Within AM05, LaKNBr [#160] (+0.8% (11-20) biaxial strain) is found to have an average volume per atom of 25.6 Å^3/atom.

Within MACE-MPA-0 (machine-learned potential), Al2AsPO8 [#82] is found to have an average volume per atom of 16.9 Å^3/atom.

Within DFT (PBEsol), AlW3C2 [#194] is found to have an average volume per atom of 12.3 Å^3/atom.

RuCoNiGe6 [P3m1] was studied in DFT (PBE), where its average volume per atom equals 16.1 Å^3/atom.

Sn2Fe3Mn3 [#187] was studied in DFT (PBEsol), where its average volume per atom equals 13.2 Å^3/atom.

NbN [Fm-3m] was studied in PW91, where its average volume per atom equals 11.1 Å^3/atom. In experiments on it, the volume is 10.57 Å³/atom (diffraction).

ZrMo3S8 [Pmm2] (-2.4% biaxial strain in the (010) plane) was studied in GFN1-xTB (tight binding) (remark: doubtful: it relaxed to a cell whose proportions differ from the given one's by over 8%), where its average volume per atom equals 17.9 Å^3/atom.

2H-tungsten diselenide [#194] was studied in GFN1-xTB (tight binding), where its average volume per atom equals 18.8 Å^3/atom. In the lab, it shows a volume of 20.15 Å³/atom (diffraction).

Mg2CdZnSe4 [Pm] (+1% uniaxial strain along [100]) was studied in revPBE, where its average volume per atom equals 27.7 Å^3/atom.

Within DFT (PBEsol), HfZr2CN2 [#156] is found to have an average volume per atom of 12.0 Å^3/atom.

cubic titanium carbide was studied in DFT (PBE), where its average volume per atom equals 10.2 Å^3/atom. In the lab, it shows a volume of 10.13 Å³/atom (diffraction).

Nb3W3Co6Ni [Cm] was studied in DFT (PBEsol), where its average volume per atom equals 12.8 Å^3/atom.

B2AlSb3 [#20] was studied in PET-OMAD-S+D3(BJ) (machine-learned potential), where its average volume per atom equals 20.6 Å^3/atom.

Within DFT (PBE), MnCoNi6 [C2/m] (-1% biaxial strain in the (001) plane) is found to have an average volume per atom of 11.0 Å^3/atom.

Al4GaAs5 [#44] (under uniaxial strain of -0.5% in the [001] direction) was studied in PET-MAD-S 1.6+D3(BJ) (machine-learned potential), where its average volume per atom equals 22.5 Å^3/atom.

Within MACE-MPA-0 (machine-learned potential), CsKH6SnO6 [#146] (+3% (0001) biaxial strain) is found to have an average volume per atom of 12.8 Å^3/atom.

Within PET-OMAD-S (machine-learned potential), Mg2GeSiN4 [#4] (-1% (010) biaxial strain) is found to have an average volume per atom of 11.1 Å^3/atom.

ZnHg4Te5 [#119] (+2.25% (110) biaxial strain) was studied in DFT (PBE), where its average volume per atom equals 36.0 Å^3/atom.

Within DFT (PBEsol), CdMg2AsP [#25] (under uniaxial strain of -2.4% in the [010] direction) is found to have an average volume per atom of 20.1 Å^3/atom.

Within PBE+D3(BJ), PtSn2 [I4/mmm] is found to have an average volume per atom of 21.5 Å^3/atom. As measured, PtSn2 (Fm-3m) has a volume of 22.19 Å³/atom (diffraction).

Al3As2Sb [#44] (-1% (001) biaxial strain) was studied in r2SCAN+D3(BJ), where its average volume per atom equals 24.3 Å^3/atom.

Within PET-OMAD-S (machine-learned potential), Sn2Si3CGe4 [#160] is found to have an average volume per atom of 21.4 Å^3/atom.

Within DFT (PBEsol), GaInAsSb [#160] (+3% (10-10) biaxial strain) is found to have an average volume per atom of 29.5 Å^3/atom.

Within DFT (PBEsol), titanium dioxide (TiO2) [#62] (+1.5% (010) biaxial strain) is found to have an average volume per atom of 16.8 Å^3/atom. In the lab, unstrained TiO2 (P42/mnm) shows a volume of 10.41 Å³/atom (diffraction).